DFT results

compound & symmetry & case & theory & remark & result & expt. \\
\hline
monoclinic Te₂O₂SeS & Pm, monoclinic & -2% biaxial strain in the (001) plane & r2SCAN+D3(BJ) & - & mean electron effective mass 0.40 m_e & - \\
cubic NbKO₃ & - & at 12 GPa & hybrid DFT (HSE06) & - & mean electron effective mass 0.39 m_e & - \\
TiZr2C2 & Immm & - & hybrid DFT (HSE06) & - & lowest optical phonon at the zone centre (negative if imaginary) 210.8 cm⁻¹ & - \\
rhombohedral Ag₄LaSr₃ & R3̄m, rhombohedral & - & PET-OMAD-S (machine-learned potential) & - & bulk modulus 36 GPa & - \\
trigonal Cr₃W₃C₂N₄ & P3m1, trigonal & - & hybrid DFT (HSE06) & doubtful: it includes the strain energy of another functional's geometry & formation energy 0.0 eV/atom & - \\
2H-WTe2 & P63/mmc & at 3 GPa & r2SCAN+rVV10 & doubtful & hole mass (harmonic mean over directions) 1.087 m_e & - \\
trigonal AlNiTlF₆ & P312, trigonal & +3.6% biaxial strain in the (0001) plane & RS-DDH & doubtful: the k-points may have missed a band edge, or a crossing of bands & calculated band gap 8.0 eV & - \\
Rh & - & -2% biaxial strain in the (110) plane & MEAM (force field) & - & volume 13 Å³/atom & unstrained Rh (Fm-3m): volume = 13.75 Å³/atom (diffraction) \\